First-principles data

* Sc3GaN4 (C2/m): DFT (r2SCAN) average electron effective mass 0.35 mₑ
* ordered CdS0.5Se0.5 (No. 156), +1.5% strain applied along the [0001] axis: DFT-PBE calculated VBM–CBM gap 0.6 eV
* ordered Sn0.5Ge0.5S (No. 123): DFT (LDA) isotropic shear modulus μ (Hill approximation) 37.84 GPa, aggregate Young's modulus Y (VRH) 96.07 GPa, second-order elastic constant C11 117.8 GPa, second-order elastic constant C12 75.40 GPa, second-order elastic constant C13 14.44 GPa, second-order elastic constant C33 181.0 GPa
* cubic SrHfO3 (Pm-3m): DFT (r2SCAN) calculated VBM–CBM gap 4.3 eV; vs experimental value: band gap = 6.1 eV (cubic perovskite)
* LiBeAs (No. 129), -1% strain applied along the [100] axis: WC V/N 14 Å3/atom; vs experimental value: unstrained LiBeAs (P4/nmm): volume = 14.57 Å³/atom (diffraction)
* ordered GeS0.5Se0.5 (No. 11): rev-vdW-DF2 V/N 22 Å3/atom
* zinc-blende AlP (F-43m), +0.75% uniaxial strain along [001]: GFN1-xTB (tight binding) E_strained − E_unstrained 0.258 meV atom⁻¹, stress along the uniaxial loading direction (positive for tension) 0.513 GPa
* ordered GaSe0.75S0.25 (No. 156), +1.2% shear, axes [11-20] and [0001]: CHGNet 0.3.0+D3(BJ) (machine-learned potential) E_strained − E_unstrained 0.027 meV atom⁻¹, shear component of the stress tensor 0.049 GPa
* Hf2NSe (No. 25): MS2 density of electronic states g(E) within roughly 0.2 eV on either side of the Fermi level 0.466 states/eV per atom, ⟨vF⟩ 3.776 10⁵ m/s
* ordered Mg0.5Zn0.5O (No. 31): PBEsol+D3(BJ) (remark: doubtful: it includes the strain energy of another functional's geometry) ΔEf -2.1 eV per atom
* NbMoO5 (No. 38): vdW-DF-C09 V/N 13 Å3/atom
* ordered In1.5Al0.5O3 (No. 146): DFT-PBE calculated direct band gap 1.693 eV
* VOBr, sheet, +0.75% biaxial strain in its plane: DFT (LDA) electron work function 4.9 eV
* ordered Mg0.75Zn0.25O (No. 166): PW91 (remark: doubtful: it includes the strain energy of another functional's geometry) ΔEf -2.5 eV per atom
* α-Ta5Si3 (No. 140), -1.6% (001) biaxial strain: PET-OMat-S (machine-learned potential) V/N 16 Å3/atom; vs experimental value: unstrained Ta5Si3 (I4/mcm): volume = 15.44 Å³/atom (diffraction)
* InP (P4/mmm): DFT (r2SCAN) calculated VBM–CBM gap 0.0 eV; vs experimental value: InP (phase not stated): band gap = 1.41 eV (77 K, direct)
* V5B2Si (No. 140), -1% strain applied along the [110] axis: DFT-PBE density of electronic states g(E) within roughly 0.4 eV on either side of the Fermi level 0.451 states/eV per atom, E_strained − E_unstrained 1.414 meV atom⁻¹, stress along the uniaxial loading direction (positive for tension) -4.076 GPa
* ZrRu6Ge3Si3 (No. 187): PET-OMat-S (machine-learned potential) ΔEf -0.3 eV per atom
* A15 V3Pb, +1.6% strain applied along the [111] axis: DFT-PBE density of electronic states g(E) within roughly 0.2 eV on either side of the Fermi level 1.346 states/eV per atom, E_strained − E_unstrained -0.035 meV atom⁻¹, stress along the uniaxial loading direction (positive for tension) 0.218 GPa
* ordered Ti1.5Hf1.5N4 (No. 44): DFT (LDA) (remark: doubtful: it includes the strain energy of another functional's geometry) ΔEf -1.8 eV per atom
* ordered CdS0.5Te0.5 (No. 156), +0.75% (0001) biaxial strain: DFT-PBEsol V/N 29 Å3/atom
* MnCo (No. 221): DFT-PBEsol second-order elastic constant C12 172.9 GPa, second-order elastic constant C44 148.0 GPa, maximum site-projected spin moment 2.644 μ_B, Poisson's ratio (Voigt–Reuss–Hill average) 0.282, longitudinal sound speed in the polycrystalline material 6.699 km/s, transverse acoustic velocity vT in polycrystalline form 3.692 km/s
* Au3Ag3Sn2 (Amm2), -1.2% biaxial strain in the (001) plane: DFT-PBE V/N 19 Å3/atom
* NiCu7 (No. 65): WC (remark: doubtful: it includes the strain energy of another functional's geometry) ΔEf 0.0 eV per atom